First-principles data

Calculations on In₂GaP₃ (Imm2) (+0.75% axial strain in the [100] direction) with PBE+D3 yield a volume per atom of 24 A^3/atom. With EAM (force field), we obtain for Ti₃MoAl₈ (Amm2) (+1.5% axial strain in the [100] direction) a volume per atom of 17 A^3/atom. Calculations on ordered PbS₀.₅Se₀.₅ (P4/mmm) with rev-vdW-DF2 yield a volume per atom of 28 A^3/atom. Calculations on FeCoPtNi (Pmmm) (+0.8% (010) biaxial strain) with PET-OMat-S (machine-learned potential) yield a volume per atom of 12 A^3/atom. With DFT-LDA, we obtain for Te-I a volume per atom of 31 A^3/atom. When it is measured, the volume is 33.99 Å³/atom (diffraction). With DFT-LDA, we obtain for ordered CaMg₁.₇₅Zn₀.₂₅ (Amm2) a volume per atom of 25 A^3/atom. Calculations on MgLaInO₄ (I4mm) with r²SCAN yield a volume per atom of 13 A^3/atom. Calculations on Y₂ScAlN₄ (R3̄m) (+1.5% (101̄0) biaxial strain) with PET-OMat-S (machine-learned potential) yield a volume per atom of 13 A^3/atom. With PW91, we obtain for B2 HfOs a volume per atom of 17 A^3/atom. As measured, it has a volume of 16.99 Å³/atom (diffraction). With PET-OMAD-S (machine-learned potential), we obtain for BPO₄ (P2₁) (at p = 15 GPa) a volume per atom of 9 A^3/atom. In the lab, BPO4 (P3121) at ambient pressure shows a volume of 9.48 Å³/atom (diffraction). Calculations on TiTaGe₂Si₂ (F222) (-1.5% axial strain in the [100] direction) with PET-OMat-S (machine-learned potential) yield a volume per atom of 15 A^3/atom. With GGA-PBE, we obtain for Lu8Te (P-62m) (-2% uniaxial strain along [11-20]) a volume per atom of 28 A^3/atom. Measurements on unstrained Lu8Te (P-62m) find a volume of 28.74 Å³/atom (diffraction). Calculations on Ga₃PAsSb (Cm) with PET-OMat-S+D3(BJ) (machine-learned potential) yield a volume per atom of 24 A^3/atom. With PET-OMat-S+D3(BJ) (machine-learned potential), we obtain for HLuO₂ (Pa3̄) a volume per atom of 10 A^3/atom. With MACE-MPA-0 (machine-learned potential), we obtain for Au₂PbSnO₄ (P3̄m1) a volume per atom of 17 A^3/atom. With PET-OMat-S (machine-learned potential), we obtain for Co₃Cu₃Cd₂N₂ (P4̄m2) a volume per atom of 12 A^3/atom. With PET-OMAD-S (machine-learned potential), we obtain for CsCl-type IrAl a volume per atom of 13 A^3/atom. Calculations on Ta₄GaTe₄Se₄ (F4̄3m) with r²SCAN yield a volume per atom of 25 A^3/atom. When it is measured, the volume is 24.51 Å³/atom (295 K, diffraction). With MACE-MPA-0 (machine-learned potential), we obtain for Ba₃CaSb₂O (P4/mmm) a volume per atom of 42 A^3/atom. With MACE-MPA-0 (machine-learned potential), we obtain for La₂RuAlO₆ (I4/m) (+1.2% axial strain in the [001] direction) a volume per atom of 12 A^3/atom. Calculations on Li2O (Pn-3m) (at 2 GPa) with DFT-LDA yield a volume per atom of 11 A^3/atom. As measured, Li2O (Fm-3m) at ambient pressure has a volume of 8.19 Å³/atom (diffraction). With GGA-PBE, we obtain for CoSi2 (P6/mmm) a volume per atom of 13 A^3/atom. Measurements on CoSi2 (Fm-3m) find a volume of 12.87 Å³/atom (diffraction). Calculations on ordered W₀.₂₅Mo₀.₇₅Te₂ (Pmm2) with rVV10 yield a volume per atom of 27 A^3/atom. Calculations on B2 ZrRu with GGA-PBE yield a volume per atom of 17 A^3/atom. As measured, it has a volume of 17.21 Å³/atom (diffraction).